First-principles data

Nb2WMoSe8 in Pmm2
functional: r2SCAN+D3(BJ)
DOS near EF (about ±0.4 eV): 0.379 states/eV per atom

Mn3Cr5Fe3Si5 in R3m, No. 160, +3% biaxial strain in the (0001) plane, other dimensions held
functional: PBEsol
remark: doubtful: the cells may be in different spin or electronic states, so their differences needn't come from the stated change
DOS near EF (about ±0.4 eV): 0.845 states/eV per atom

Ti3IrCo2 in P-3m1, No. 164
functional: r2SCAN
DOS near EF (about ±0.4 eV): 0.571 states/eV per atom
spin polarisation near the Fermi level: 59.30 %
largest single-site spin moment (m_max): 1.529 Bohr magnetons

La2BiTe in Cmme, No. 67, +1.5% biaxial strain in the (001) plane
functional: r2SCAN+SOC
DOS near EF (about ±0.4 eV): 0.533 states/eV per atom

Zr2Pt2Se5Te3 in Pm, No. 6, +0.8% uniaxial strain along [100]
functional: rev-vdW-DF2
DOS near EF (about ±0.4 eV): 0.285 states/eV per atom
E(ε) − E(0): 0.364 meV atom⁻¹
uniaxial stress σ (positive in tension): 0.594 GPa

Co9AgCu2 in P-1, No. 2
functional: PBEsol
DOS near EF (about ±0.4 eV): 1.180 states/eV per atom
spin polarisation near the Fermi level: -72.37 %
largest single-site spin moment (m_max): 1.713 Bohr magnetons

Sc2IrNi2Pt in C2/c, No. 15
functional: HSE06
DOS near EF (about ±0.4 eV): 0.605 states/eV per atom

Mn2Fe4PtNi5 in Pmm2, No. 25
functional: PBEsol
DOS near EF (about ±0.4 eV): 1.073 states/eV per atom
spin polarisation near the Fermi level: 6.21 %
largest single-site spin moment (m_max): 2.641 Bohr magnetons

PuCo3 in R-3m, No. 166, +1.5% biaxial strain in the (0001) plane, other dimensions held
functional: LDA
remark: doubtful
DOS near EF (about ±0.4 eV): 2.111 states/eV per atom
spin polarisation near the Fermi level: 70.30 %
largest single-site spin moment (m_max): 4.527 Bohr magnetons

Y6Ag4AlGa in C2/m, No. 12, +1.6% biaxial strain in the (010) plane
functional: r2SCAN+rVV10
DOS near EF (about ±0.4 eV): 0.733 states/eV per atom

FeCr2S4 in Fd-3m, -0.5% uniaxial strain along [001]
functional: PBEsol
DOS near EF (about ±0.4 eV): 0.520 states/eV per atom
spin polarisation near the Fermi level: 78.02 %
largest single-site spin moment (m_max): 2.797 Bohr magnetons
E(ε) − E(0): 0.163 meV atom⁻¹
uniaxial stress σ (positive in tension): -0.504 GPa
expt.: unstrained FeCr2S4 (Fd-3m): ordered moment 4.2 μB (powder, for Fe, neutron diffraction)

Zr6GeSb2 in P-6, No. 174
functional: r2SCAN-L
DOS near EF (about ±0.4 eV): 0.622 states/eV per atom

Ba2AgAuIn in Pmmn, No. 59
functional: SCAN+rVV10
DOS near EF (about ±0.4 eV): 0.595 states/eV per atom

SrPd4O8 in R-3m
functional: v2-sregTM
DOS near EF (about ±0.4 eV): 0.778 states/eV per atom

HfZr2TiN4 in Pmm2, No. 25
functional: HSEsol
DOS near EF (about ±0.4 eV): 0.295 states/eV per atom

CsUAgS3 in Cmcm, No. 63
functional: AM05
DOS near EF (about ±0.4 eV): 1.036 states/eV per atom
spin polarisation near the Fermi level: 98.70 %
largest single-site spin moment (m_max): 2.013 Bohr magnetons

Nb3MoCu2Al6 in P3m1, No. 156
functional: HSE06
DOS near EF (about ±0.4 eV): 0.234 states/eV per atom

NbIr in Pnma
functional: HISS
DOS near EF (about ±0.4 eV): 0.522 states/eV per atom

Sc2HfZr3Zn6 in I4mm, No. 107, -2% biaxial strain in the (001) plane
functional: PBEsol
DOS near EF (about ±0.4 eV): 0.759 states/eV per atom
E(ε) − E(0): 2.620 meV atom⁻¹
average in-plane stress (σxx + σyy)/2 (tensile > 0): -1.183 GPa

FePbGe in P42/mcm, No. 132
functional: rSCAN
DOS near EF (about ±0.4 eV): 0.567 states/eV per atom
spin polarisation near the Fermi level: -30.76 %
largest single-site spin moment (m_max): 2.804 Bohr magnetons

dimanganese nitride in Pbcn, No. 60, spins ferromagnetic
functional: optPBE-vdW
DOS near EF (about ±0.4 eV): 0.837 states/eV per atom
spin polarisation near the Fermi level: 5.07 %
largest single-site spin moment (m_max): 2.026 Bohr magnetons
expt.: Mn2N (orthorhombic, Pbcn): ordered moment 1.6 μB (for Mn, 120 K)

URh2Si2 in I4/mmm, No. 139, +2.4% biaxial strain in the (110) plane
functional: PBEsol
DOS near EF (about ±0.4 eV): 1.522 states/eV per atom
largest single-site spin moment (m_max): 1.760 Bohr magnetons
E(ε) − E(0): 23.69 meV atom⁻¹
average in-plane stress (σxx + σyy)/2 (tensile > 0): 9.275 GPa
expt.: unstrained URh2Si2 (ThCr2Si2 type, I4/mmm): ordered moment 2 μB (for U)

Au7Ni2In2 in C2/m
functional: PBEsol
DOS near EF (about ±0.4 eV): 0.794 states/eV per atom

Ba2PrRuO6 in P4/mmm, No. 123, P4/mmm order with 67% unlike pairs
functional: mBEEF
DOS near EF (about ±0.4 eV): 0.394 states/eV per atom
spin polarisation near the Fermi level: 0.64 %
largest single-site spin moment (m_max): 1.445 Bohr magnetons
expt.: Ba2PrRuO6 (P21/c): ordered moment 2.2 μB (powder, for Pr, 7 K, neutron diffraction)

Ag6BiSbO8 in R3, on the lattice of Ag6BiAsO8
functional: LDA
DOS near EF (about ±0.4 eV): 0.353 states/eV per atom

Mo2W2PdPt7 in Pmm2, +1.5% biaxial strain in the (001) plane, other dimensions held
functional: r2SCAN
DOS near EF (about ±0.4 eV): 0.562 states/eV per atom
average in-plane stress (σxx + σyy)/2 (tensile > 0): 9.780 GPa

TaTiIr10 in Pmmm, No. 47
functional: PBEsol
DOS near EF (about ±0.4 eV): 0.745 states/eV per atom

Ga8As3Sb5 in R3m, No. 160, on the lattice of In8As3Sb5
functional: OFR2
DOS near EF (about ±0.4 eV): 0.108 states/eV per atom

Ca2PdPt5Al4 in Cmmm, No. 65
functional: rev-vdW-DF2+SOC
remark: doubtful
DOS near EF (about ±0.4 eV): 0.274 states/eV per atom

Nb4Mn4Ni4Tl3Ga in P-43m
functional: PBEsol+SOC
remark: not the ground state
DOS near EF (about ±0.4 eV): 1.164 states/eV per atom
largest single-site spin moment (m_max): 1.751 Bohr magnetons
maximum absolute site-resolved orbital moment m_orb: 0.016 Bohr magnetons

Au2ZnGa3 in P-4m2
functional: OFR2
DOS near EF (about ±0.4 eV): 0.337 states/eV per atom

WTa3S8 in P-6m2, No. 187, on the lattice of WTa3Se8
functional: rev-vdW-DF2
DOS near EF (about ±0.4 eV): 0.513 states/eV per atom